Simulation summary

PBEsol predicts that ScAgCuIn (F-43m) (remark: without LO-TO splitting) has a highest Γ-point phonon frequency of 215 cm-1.
HSE06 gives barium orthovanadate (Ba3V2O8) (R-3m) (+1.5% uniaxial strain along [1-100], other dimensions held) a calculated minimum direct band gap of 5.527 eV. Measurements on unstrained Ba3V2O8 (R-3m) find an optical gap of 3.57 eV (powder, diffuse reflectance edge).
SG4 predicts that Sc2H2IBr3 (P3m1) (remark: doubtful: it includes the strain energy of another functional's geometry) has a ΔHf of -1.3 eV per atom.
vdW-DF-cx predicts that Cu3Sc (I4/mmm) has an electronic DOS in a window of about ±0.2 eV centered on the Fermi energy of 0.468 states/eV per atom and an average band velocity magnitude at EF of 4.964 10⁵ m/s.